formula, symmetry, system, method, remark, result, experimental value
tetragonal RuNiAl2 intermetallic, #123, under biaxial strain of -1% in the (110) plane, GGA-PBEsol, -, "density of states within about 0.2 eV of the Fermi level 0.346 states/eV per atom; mean Fermi velocity 5.377 10⁵ m/s; energy relative to the unstrained cell 3.419 meV/atom; mean in-plane stress, positive in tension -4.288 GPa", -
trigonal zirconium molybdenum nitride (ZrMoN2), #164, -, GGA-PBE, -, density of states within about 0.2 eV of the Fermi level 0.323 states/eV per atom; mean Fermi velocity 3.482 10⁵ m/s, -
cubic CoTi intermetallic, #221, fixed CoAl cell, GGA-PBEsol, -, density of states within about 0.2 eV of the Fermi level 1.159 states/eV per atom; mean Fermi velocity 3.589 10⁵ m/s; spin polarisation near the Fermi level -1.88 %, -
ZrTiSi4, Amm2, +1% biaxial strain in the (001) plane, r²SCAN, -, density of states within about 0.2 eV of the Fermi level 0.218 states/eV per atom, -
SeMoO6, -, "two-dimensional crystal, fixed WMoO6 cell", GGA-PBEsol, -, density of states within about 0.2 eV of the Fermi level 0.270 states/eV per atom, -
rhombohedral SnCdSeTe, #160, fixed SnGeSeTe cell, r2SCAN+rVV10+SOC, -, density of states within about 0.2 eV of the Fermi level 0.090 states/eV per atom, -
orthorhombic In2TeP, #74, at 2 GPa, r2SCAN+D3(BJ), -, density of states within about 0.2 eV of the Fermi level 0.184 states/eV per atom, -
alpha-Sn, -, -, PBE+D3(BJ), -, density of states within about 0.2 eV of the Fermi level 0.066 states/eV per atom; shear modulus (Hill average) 20.70 GPa; Young's modulus (Hill average) 52.88 GPa; elastic constant C11 58.90 GPa; elastic constant C12 29.92 GPa; elastic constant C44 26.29 GPa, "C11 = 69 GPa (cubic, single crystal), C12 = 29.3 GPa (gray tin, 300 K), C44 = 36.2 GPa (semiconducting form); Sn (I41/amd): shear modulus = 18 GPa, Young's modulus = 44.3 GPa (298 K, commercially pure)"
tetragonal TaGa3 intermetallic, #139, -, GGA-PBE, -, density of states within about 0.2 eV of the Fermi level 0.219 states/eV per atom; mean Fermi velocity 3.733 10⁵ m/s, -
monoclinic ZrPtP2Cl2, #10, -, GGA-PBEsol, -, density of states within about 0.2 eV of the Fermi level 0.278 states/eV per atom, -
Pt2Pd3Ge2Si3, P3m1, at 2.5 GPa, LAK, -, density of states within about 0.2 eV of the Fermi level 0.377 states/eV per atom, -
antiperovskite Co3SnC, Pm-3m, +2.4% biaxial strain in the (001) plane, GGA-PBE, -, "density of states within about 0.2 eV of the Fermi level 0.771 states/eV per atom; spin polarisation near the Fermi level -26.97 %; largest spin moment on one atom 0.707 μB; energy relative to the unstrained cell 14.64 meV/atom; mean in-plane stress, positive in tension 8.320 GPa", -
NbSSe, -, "sheet, +3% biaxial strain in its plane", AM05, -, "density of states within about 0.2 eV of the Fermi level 1.005 states/eV per atom; energy relative to the unstrained cell 24.35 meV/atom; mean in-plane stress, positive in tension 3.655 N/m", -
monoclinic zirconium tantalum niobium nitride (ZrTa2NbN4), #10, -, GGA-PBEsol, -, density of states within about 0.2 eV of the Fermi level 0.389 states/eV per atom, -
trigonal Ag2CuIn intermetallic, #156, at 5 GPa, GGA-PBE, -, density of states within about 0.2 eV of the Fermi level 0.282 states/eV per atom, -
hcp Pd, -, under biaxial strain of -2% in the (10-10) plane, rev-vdW-DF2, -, "density of states within about 0.2 eV of the Fermi level 2.377 states/eV per atom; energy relative to the unstrained cell 8.355 meV/atom; mean in-plane stress, positive in tension -4.362 GPa", -
cubic ScGa3 intermetallic, #221, fixed LuGa3 cell, SCAN, -, density of states within about 0.2 eV of the Fermi level 0.411 states/eV per atom; mean Fermi velocity 6.894 10⁵ m/s, -
trigonal cesium barium zirconium sulfide (Cs2BaZrS4), #164, -, GGA-PBEsol, -, density of states within about 0.2 eV of the Fermi level 0.958 states/eV per atom, -
rhombohedral hafnium niobium titanium carbide (HfNb2TiC4), #160, -, GGA-PBEsol, -, density of states within about 0.2 eV of the Fermi level 0.305 states/eV per atom, -
monoclinic Ag5CuSn2 intermetallic, #6, "-1.5% strain along [001], no Poisson relaxation", DFT-LDA, -, "density of states within about 0.2 eV of the Fermi level 0.262 states/eV per atom; energy relative to the unstrained cell 1.968 meV/atom; uniaxial stress, positive in tension -2.331 GPa", -
rhombohedral yttrium zirconium sulfide (YZrS2), #166, at 12 GPa, r²SCAN, -, density of states within about 0.2 eV of the Fermi level 0.404 states/eV per atom; mean Fermi velocity 8.272 10⁵ m/s, -
trigonal Sn2GeSi, #156, "ε_[0001] = +1%, uniaxial", GGA-PBEsol, -, density of states within about 0.2 eV of the Fermi level 0.261 states/eV per atom, -
monoclinic manganese cobalt boride (MnCoB8), #10, -, GGA-PBEsol, -, density of states within about 0.2 eV of the Fermi level 0.394 states/eV per atom; spin polarisation near the Fermi level -3.42 %; largest spin moment on one atom 0.565 μB, -
trigonal GeSi3C3Sn, #156, at 3 GPa, r²SCAN, -, density of states within about 0.2 eV of the Fermi level 0.127 states/eV per atom, -
trigonal PbWS3Se, #156, at 3 GPa, rev-vdW-DF2, -, density of states within about 0.2 eV of the Fermi level 0.616 states/eV per atom, -
WMo2CrN4, P3m1, -4.5% uniaxial strain along [0001], GGA-PBEsol, -, "density of states within about 0.2 eV of the Fermi level 0.513 states/eV per atom; energy relative to the unstrained cell 46.00 meV/atom; uniaxial stress, positive in tension -34.32 GPa", -
tetragonal TeSe, #123, "ε_[110] = -2.25%, uniaxial", GGA-PBEsol, -, density of states within about 0.2 eV of the Fermi level 0.528 states/eV per atom; mean Fermi velocity 14.05 10⁵ m/s, -
orthorhombic platinum palladium cobalt silicide (PtPd2Co3Si3), #38, -, revTPSS, -, density of states within about 0.2 eV of the Fermi level 0.790 states/eV per atom; spin polarisation near the Fermi level -54.46 %; largest spin moment on one atom 0.779 μB, -
rhombohedral NaTiNBr, #160, -, GGA-PBE, doubtful, density of states within about 0.2 eV of the Fermi level 0.315 states/eV per atom; spin polarisation near the Fermi level 54.88 %, -
trigonal FeCo4Ni intermetallic, #156, "(0001) biaxial strain, ε_∥ = +1%, ε_⊥ = 0", optB88-vdW, -, "density of states within about 0.2 eV of the Fermi level 0.960 states/eV per atom; spin polarisation near the Fermi level -63.18 %; largest spin moment on one atom 2.431 μB; energy relative to the unstrained cell 3.049 meV/atom; mean in-plane stress, positive in tension 4.562 GPa", -
tetragonal iridium platinum silicide (IrPtSi4), #123, "[100], [001] shear strain component = +4.5%", GGA-PBEsol, -, density of states within about 0.2 eV of the Fermi level 0.201 states/eV per atom, -
tetragonal Ni5Co4Pd intermetallic, #83, -, GGA-PBEsol, -, density of states within about 0.2 eV of the Fermi level 1.404 states/eV per atom; spin polarisation near the Fermi level -78.81 %; largest spin moment on one atom 1.723 μB, -